Computed values

* Mg3(PO4)2 (space group Cmce): r²SCAN cell volume per atom 9.8 Å^3/atom; vs expt.: Mg3(PO4)2 (P21/c): volume = 12.24 Å³/atom (296 K, diffraction)
* CuNiHfO4 (space group P4/nmm): r2SCAN+U ΔEf -2.02 eV per atom
* CrN2 (space group P-6m2): r²SCAN ΔEf -0.33 eV per atom
* Au5S4Sb (space group P21): r2SCAN+rVV10 crystallographic density Dx 8.76 g/cm^3, E_coh 3.47 eV per atom
* AlBMn (space group C2/m): r²SCAN crystallographic density Dx 4.93 g/cm^3, formation energy ΔEcp relative to the most competing phases 143 meV/atom, E_coh 4.53 eV per atom, N(EF) 0.05 per eV per atom
* Ta3Te5 (space group P63/mmc): r2SCAN+rVV10 total magnetic moment per atom 0.00 Bohr magnetons per atom
* CuAl2O4 (copper aluminate) (space group I41/amd), (110) surface: r²SCAN (remark: may be polar) specific surface energy 1.59 J/m^2
* AsAuSr (space group P63/mmc): r²SCAN cell volume per atom 24.8 Å^3/atom
* Os2Ta (space group I41/amd): r²SCAN crystallographic density Dx 20.32 g/cm^3, formation energy ΔEcp relative to the most competing phases 37 meV/atom, E_coh 8.29 eV per atom, N(EF) 0.68 per eV per atom
* CmPS3 (space group R-3c): r2SCAN+rVV10 cell volume per atom 19.6 Å^3/atom
* Zr3O (space group Imma), (110) surface: r²SCAN specific surface energy 1.91 J/m^2
* CaHf2O12SrTa4 (space group P21/m): r2SCANh cell volume per atom 12.5 Å^3/atom